Computed values

| Formula | Symmetry | Case | Functional | Remark | Result | experiment |
|---|---|---|---|---|---|---|
| MnFeAl2 | #123 | +1% biaxial strain in the (100) plane | HSE06 hybrid DFT | without LO-TO splitting | highest zone-center phonon 318 cm⁻¹ | - |
| TlCoF6 | R-3 | - | AM05 | - | magnetic moment 0.50 μB per atom | - |
| SrCuSb | #194 | - | rev-vdW-DF2 | - | density of states within about 0.4 eV of the Fermi level 0.236 states/eV per atom | - |
| MgInBr2Cl | #123 | +1% uniaxial strain along [110] | LAK | - | volume 28.6 Å³ per atom | - |
| LiCa2AgCl6 | R3 | - | PET-MAD-S 1.6 (machine-learned potential) | - | elastic constant C44 13.60 GPa; Poisson's ratio (Hill average) 0.342; longitudinal speed of sound in a polycrystal 4.178 km/s; transverse speed of sound in a polycrystal 2.048 km/s; elastic Debye temperature 235.5 K | - |
| ordered Hg0.4Zn0.6S0.8Se0.2 | #160 | - | PET-OMAD-S (machine-learned potential) | without LO-TO splitting | highest zone-center phonon 330 cm⁻¹ | - |
| Cs2SnCl2I2 | #139 | +1.6% biaxial strain in the (100) plane | DFT-LDA | - | calculated band gap 1.14 eV | unstrained Cs2SnCl2I2 (I4/mmm): optical gap 2.62 eV |
| Mn2CoSn | #216 | +2.4% uniaxial strain along [111] | MACE-MPA-0 (machine-learned potential) | without LO-TO splitting | highest zone-center phonon 204 cm⁻¹ | - |
| ordered Hf0.5Zr0.5O2 | #11 | - | r2SCAN meta-GGA | - | shear modulus (Hill average) 80.38 GPa; Young's modulus (Hill average) 208.7 GPa; Poisson's ratio (Hill average) 0.298; longitudinal speed of sound in a polycrystal 5.935 km/s; transverse speed of sound in a polycrystal 3.182 km/s | - |
| VPdGa2 | #123 | - | HSE06 hybrid DFT | - | lowest optical phonon at the zone centre (negative if imaginary) 99.22 cm⁻¹ | - |
| CsSnBr3 | #140 | - | MACE-MPA-0 (machine-learned potential) | - | formation energy -1.39 eV per atom | - |
| SrCu2Sn2 | #12 | +1% uniaxial strain along [001] | PET-MAD-S 1.6 (machine-learned potential) | - | lowest optical phonon at the zone centre (negative if imaginary) 77.88 cm⁻¹ | - |